Q: What does band alignment in G0W0 (on r²SCAN's bands) give for the (10-14) surface of Hg2ScTaO6 in R-3?
A: The G0W0 ionization potential is 7.21 eV and the depth of the G0W0 conduction band minimum below the vacuum level at the most stable surface is 4.28 eV.

Q: What does DFT (PBEsol) give for silver containing trace antimony at 201 °C under an applied +1 GPa (remark: positive pressure is hydrostatic tension)?
A: The binding energy of the vacancy–solute complex is 0.217 eV, the activation barrier for impurity exchange with a neighbouring vacancy is 0.499 eV and the relaxation volume of the solute is 6.74 Å^3.

Q: What does HSE (25% exact exchange, 33% in cubic BN) defect energies in mass action give for diamond (C), doped with 10^19.4 cm⁻³ B, grown at 1700 °C with 10^−3 bar of hydrogen, annealed at 575 °C (remark: hydrogen from H2 or its compound with the anion, whichever gives it the lower chemical potential)?
A: The base-10 logarithm of the hole concentration per cm³ is 17.72, the log10 dopant solubility [cm^-3] is 19.82 and the dopant chemical potential relative to saturation is -0.301 eV.

Q: What does DFT (r2SCAN) give for O2 Ra1 Sr1 in P6_3/mmc?
A: The calculated direct band gap is 3.20 eV.

Q: What does DD-r²SCANH give for B2 O7 Si2 in P-3?
A: The difference between the lowest direct and fundamental band gaps (E_dir − Eg) in DD-r2SCANH is 0.10 eV.

Q: What does r²SCAN+rVV10 give for BaPd2Ge2 in I4/mmm?
A: The formation enthalpy is -0.69 eV/atom.

Q: What does DD-r²SCANH with spin-orbit coupling give for scheelite-type AgTcO4 in I41/a?
A: The difference between the lowest direct and fundamental band gaps (E_dir − Eg) in DD-r2SCANH is 0.17 eV.

Task: estimate the r²SCAN+D4 result for Ir3 Sb3 Th1 Zr2 in Imm2.
Answer: mass density 11.16 g cm⁻³ and formation energy with respect to competing phases 37 meV/atom

Measurements on Ba2YTaO6 (Fm-3m) find a band gap of 4.6 eV (powder, diffuse reflectance).
Q: What does GW (G₀W₀@r²SCAN) give for Ba2YTaO6 in Fm-3m?
A: The calculated electronic band gap is 5.53 eV.

As measured, Lu2MgS4 (Fd-3m) has a volume of 23.44 Å³/atom (diffraction).
Task: estimate the DFT (r2SCAN) result for Lu2MgS4 in Fd-3m.
Answer: cell volume per atom 23.4 Å³/atom

Task: estimate the r²SCAN+rVV10 result for Hf2 In1 Te4 in R3m.
Answer: largest local moment 0.06 Bohr magnetons, magnetisation μ0M 0.01 T and absolute spin polarisation at the Fermi level 5 %

Task: estimate the DFT (r2SCAN) result for Nd1 Ni1 Sb2 in P4/nmm.
Answer: cell volume per atom 23.6 Å³/atom